First-principles data

Compound, Space group, Theory, Result, experiment
K3Cu2NiBr9, P-3m1, r²SCAN+U+rVV10, magnetic moment per atom 0.0 μB/atom, -
InAlP2, I-42d, DFT-r2SCAN, non-SOC r2SCAN band gap 2.00 eV, "In0.5Al0.5P (zincblende random alloy, F-43m): smallest direct gap 2.6 eV (film, low-temperature optical absorption)"